{"formula": "CaFeOS", "sg": "Cmc21, orthorhombic", "case": "lattice fixed to that of CaCoOS", "xc": "LDA", "DOS within ~0.4 eV of E_F [states/eV per atom]": 0.683, "maximum site-projected spin moment [μB]": 2.870}
{"formula": "Al3As2Bi", "sg": "Imm2, orthorhombic", "xc": "r2SCAN", "remark": "doubtful", "hole eff. mass (directional harmonic avg.) [m_e]": 0.356}
{"formula": "GaAl3N4", "sg": "C2/m", "case": "-1% biaxial strain in the (001) plane", "xc": "PBEsol", "calculated energy gap [eV]": 3.09, "experimental value": "Al0.75Ga0.25N (alloy, wurtzite, P63mc): band gap 5.25 eV (film, 300 K, deep-UV photoluminescence)"}
{"formula": "Na2Mg2SbAs", "sg": "P4/nmm, tetragonal", "case": "superlattice with a 2 + 2 repeat", "xc": "GW (G₀W₀@HSE06)", "calculated energy gap [eV]": 2.01}
{"formula": "Sc4Cu3", "sg": "R-3m, rhombohedral", "xc": "r2SCAN+SOC", "mean atomic volume [A^3/atom]": 18.7}
{"formula": "chi-WCo3", "xc": "PBEsol+DMFT", "largest long-lived d-shell local moment in the paramagnetic state [μB]": 0.227, "largest instantaneous d-shell magnetic moment [μB]": 1.463, "quasiparticle mass renormalisation": 1.516}
{"formula": "MgZn3Se2Te2", "sg": "P3m1, trigonal", "case": "-3.6% (0001) biaxial strain", "xc": "HSE06", "calculated energy gap [eV]": 1.51}
{"formula": "CsAcSeS", "sg": "P2/m, monoclinic", "xc": "r2SCAN+D3(BJ)-ATM", "formation energy per atom [eV per atom]": -2.15}
{"formula": "SnGe2Si2", "sg": "Cm", "xc": "optPBE-vdW", "remark": "doubtful: the gap is so narrow that the bands may be crossed or inverted", "calculated energy gap [eV]": 0.08}
{"formula": "Ta6C5", "sg": "C2/m, monoclinic", "xc": "PET-OMAD-S (machine-learned potential)", "remark": "without LO-TO splitting", "highest Γ-point phonon frequency [cm⁻¹]": 714}
{"formula": "Fe3PtPd2", "sg": "Cmmm, orthorhombic", "xc": "HSE06", "remark": "doubtful: it relaxed to a cell whose proportions differ from the given one's by over 8%", "magnetic moment [μ_B/atom]": 1.85}
{"formula": "CsK2AsO4", "sg": "I-42m, tetragonal", "case": "P = 2.5 GPa", "xc": "HISS+SOC", "calculated E_g (direct) [eV]": 6.491}
{"formula": "La2PtAl3", "sg": "R-3m, rhombohedral", "case": "P = 0.5 GPa", "xc": "r2SCAN-L", "DOS within ~0.2 eV of E_F [states/eV per atom]": 0.528}
{"formula": "NbWSbP", "sg": "Imm2, orthorhombic", "case": "lattice fixed to that of NbWAsP", "xc": "r2SCAN", "mean distance to the closest neighbouring atom [Å]": 2.474, "avg. NN distance at the Sb site (6 neighbors) [Å]": 2.648}
{"formula": "IrSi2", "sg": "Pnnm, orthorhombic", "xc": "PBEsol", "formation energy per atom [eV per atom]": -0.45}
{"formula": "HfTiNbSn", "sg": "P4mm, tetragonal", "xc": "r2SCAN", "intrinsic resistivity at 300 K [micro-ohm cm]": 35.1}
{"formula": "Cu2CaSnSe3S", "sg": "Cm", "xc": "HSE03", "remark": "doubtful", "hole eff. mass (directional harmonic avg.) [m_e]": 0.613}
{"formula": "LaNiCuGa", "sg": "R3m, rhombohedral", "xc": "HSE12s+SOC", "DOS within ~0.2 eV of E_F [states/eV per atom]": 0.593, "mean magnitude of the group velocity on the Fermi surface [10⁵ m/s]": 4.578}
{"formula": "CdMn2TiO6", "sg": "R3, rhombohedral", "case": "lattice fixed to that of CdMn2SnO6", "xc": "LDA", "magnetic moment [μ_B/atom]": 0.80}
{"formula": "Al5P2As2Sb", "sg": "I-4m2, tetragonal", "xc": "GFN1-xTB (tight binding)", "remark": "without LO-TO splitting", "highest Γ-point phonon frequency [cm⁻¹]": 425}
{"formula": "Nb3In", "sg": "Cmcm, orthorhombic", "xc": "r2SCAN", "intrinsic resistivity at 300 K [micro-ohm cm]": 55.2}
{"formula": "iron monoboride", "sg": "P-6m2, hexagonal", "case": "+0.75% (11-20) biaxial strain", "xc": "PET-OMAD-S (machine-learned potential)", "mean atomic volume [A^3/atom]": 8.0, "experimental value": "unstrained FeB (Pnma): volume 8.23 Å³/atom (300 K, diffraction)"}
{"formula": "IrPt", "sg": "P4/mmm, tetragonal", "xc": "PBEsol", "DOS within ~0.2 eV of E_F [states/eV per atom]": 1.409, "intraband plasma frequency ω_p (isotropic average) [eV]": 8.680, "ω_p (basal plane) [eV]": 8.463, "Drude ħω_p (c-axis component) [eV]": 9.100, "product of resistivity and electron mean free path, averaged over directions [10⁻¹⁶ Ω m²]": 3.928, "(ρλ)_ab [10⁻¹⁶ Ω m²]": 4.160}
{"formula": "Rb2Mg2AsBi", "sg": "P4mm, tetragonal", "xc": "PET-OMat-S (machine-learned potential)", "modulus of rigidity (Hill average) [GPa]": 12.67, "VRH Young's modulus [GPa]": 31.10, "elastic stiffness constant C11 [GPa]": 45.82, "elastic stiffness constant C12 [GPa]": 8.34, "elastic stiffness constant C13 [GPa]": 10.88, "elastic stiffness constant C33 [GPa]": 24.70}
{"formula": "Sc3Te2Se", "sg": "P-3m1, trigonal", "case": "-4.5% uniaxial deformation along [0001], cell otherwise fixed", "xc": "MACE-MPA-0 (machine-learned potential)", "strain energy [meV atom⁻¹]": 14.41, "uniaxial stress (tension positive) [GPa]": -4.453}
{"formula": "α-lanthanum disulfide", "xc": "r2SCANh", "calculated energy gap [eV]": 1.42}
{"formula": "TaNS", "sg": "R-3m, rhombohedral", "xc": "r2SCAN+D3(BJ)", "formation energy per atom [eV per atom]": -1.29}
{"formula": "La2TaNb3Ir4", "sg": "C222", "xc": "PBEsol", "polycrystalline longitudinal sound velocity [km/s]": 4.433, "speed of sound (shear waves, polycrystal) [km/s]": 2.126, "Debye temperature from elastic wave velocities [K]": 259.1}
{"formula": "CaZn2WO6", "sg": "R3, rhombohedral", "xc": "MACE-MPA-0+D3(BJ) (machine-learned potential)", "lowest q = 0 optical phonon frequency ν_opt (minus sign if imaginary) [cm⁻¹]": 69.90}
{"formula": "LaNaO2", "sg": "R-3m, rhombohedral", "xc": "HSE06", "mean atomic volume [A^3/atom]": 20.0}
{"formula": "Mo4AlSnC2", "sg": "P-6m2, hexagonal", "xc": "SCAN+rVV10", "DOS within ~0.2 eV of E_F [states/eV per atom]": 0.658}
{"formula": "Na2NiZnO4", "sg": "P2/m, monoclinic", "case": "-1.2% uniaxial strain parallel to [100]", "xc": "r2SCAN+rVV10", "mean atomic volume [A^3/atom]": 9.9}